Simulation summary

When VNb5N6 (space group P-6m2) (+2% biaxial strain in the (11-20) plane) is calculated with WC, the theoretical electronic band gap is 0.00 eV.
We ran PBE on copper (-1% biaxial strain in the (001) plane) and found that its mean Fermi velocity ⟨vF⟩ is 10.88 10⁵ m/s, its ΔE vs. the undeformed cell is 1.137 meV atom⁻¹ and its ⟨σ∥⟩ (tension positive) is -1.431 GPa.
We ran PBE+D3(BJ) on Si2CGe (space group P-4m2) (-2% biaxial strain in the (001) plane) and found that its theoretical electronic band gap is 0.00 eV.
When monoclinic Sn5Si7 (space group Cm, #8) is calculated with PBEsol, the length of lattice vector a is 21.62 angstrom, the b is 4.137 angstrom, the cell length c is 7.241 angstrom, the density is 4.293 g/cm3, the mean NN distance is 2.463 angstrom and the angle between the a and c axes of the conventional cell is 109.3 degrees.
We ran PBE on monoclinic VWSi4 (space group C2/m, #12) (+3% biaxial strain in the (001) plane, other dimensions held) and found that its DOS within ~0.2 eV of EF is 0.354 states/eV per atom, its ΔE vs. the undeformed cell is 33.34 meV atom⁻¹ and its ⟨σ∥⟩ (tension positive) is 12.56 GPa.
When cubic perovskite yttrium monoaluminate is calculated with r²SCAN, the V/N is 10.0 A^3/atom. Experimentally, YAlO3 (P63/mmc) has a volume of 12.34 Å³/atom (diffraction).
When monoclinic GeSi3O8 (space group C2/m, #12) (+1% biaxial strain in the (100) plane) is calculated with PBE, the hole effective mass mh* harmonically averaged over directions is 1.277 m_e.
We ran TPSS on hexagonal YNi5 (space group P6/mmm, #191) and found that its net spin moment is 0.24 μB/atom.